DFT results

[r2SCAN+U+rVV10] Cu2CoF8 (#2): computed band gap = 0.4 eV
[HSE06] C17H10F5FeNO (#4): computed band gap = 3.2 eV
[HSE06] NiSeO2 (#1): computed band gap = 2.2 eV
[HSE06] Mg14NiFeO16 (#47): computed band gap = 3.7 eV
[HSE06] barium triselenide (#12): computed band gap = 0.0 eV; vs experiment: BaSe3 (P-421m): band gap 1.6 eV (powder, optical absorption edge)
[r²SCAN] SrPt2ZnIn (#119): computed band gap = 0.0 eV
[HSE06] C11H20N2O (#4): computed band gap = 6.0 eV
[HSE06] Ca2(CN2)I2 (C2/m): computed band gap = 4.9 eV